According to r2SCAN, KCr4O8 in I4/m has a heat of formation of -2.27 eV atom⁻¹.
At the r2SCAN level, a random solid solution of CoGa<sub>0.5</sub>Al<sub>0.5</sub> in No. 221 shows a heat of formation of -0.36 eV atom⁻¹.
According to r2SCAN+rVV10, a random solid solution of Zr<sub>0.15</sub>W<sub>0.85</sub>S<sub>2</sub> in No. 160 has a heat of formation of -0.97 eV atom⁻¹.
According to r2SCAN+rVV10, Tl<sub>3</sub>As<sub>2</sub>Br<sub>9</sub> in No. 8 has a heat of formation of -0.69 eV atom⁻¹.
According to r2SCAN, HfZr<sub>3</sub>N<sub>4</sub> in No. 166 has a heat of formation of -1.93 eV atom⁻¹.
At the r2SCAN+rVV10 level, vulcanite CuTe shows a heat of formation of -0.07 eV atom⁻¹. When it is measured, the formation enthalpy is -0.1202 eV/atom (powder, 298 K, high-speed emf).
According to r2SCAN+rVV10, CoTeCl in C2/m has a heat of formation of -0.51 eV atom⁻¹.
According to r2SCAN, alpha-P<sub>3</sub>N<sub>5</sub> in No. 15 has a heat of formation of -0.42 eV atom⁻¹. Measurements on P3N5 (phase not stated) find a formation enthalpy of -71.4 kcal/mol (298 K).
At the r2SCAN+U level, TiTa<sub>2</sub>O<sub>6</sub> in No. 12 shows a heat of formation of -3.12 eV atom⁻¹.
According to r2SCAN+rVV10, VTeS in R-3m has a heat of formation of -0.76 eV atom⁻¹.
According to r2SCAN+rVV10, AgSnTeSe in No. 166 has a heat of formation of -0.21 eV atom⁻¹.
According to r2SCAN, a random alloy of BP0.246As0.754 in F-43m has a heat of formation of -0.19 eV atom⁻¹.
According to r2SCAN, a random solid solution of V<sub>0.5</sub>Nb<sub>0.5</sub>Si<sub>2</sub> in No. 180 has a heat of formation of -0.47 eV atom⁻¹.
According to r2SCAN+rVV10, a random solid solution of Ag<sub>0.1</sub>Cu<sub>0.9</sub>GaTe<sub>2</sub> in No. 122 has a heat of formation of -0.32 eV atom⁻¹.
According to r2SCAN, a random alloy of LuNb0.9Ta0.1O4 in C2/c has a heat of formation of -3.44 eV atom⁻¹.
According to r2SCAN+rVV10, MnFeTe<sub>2</sub> in No. 115 has a heat of formation of -0.26 eV atom⁻¹.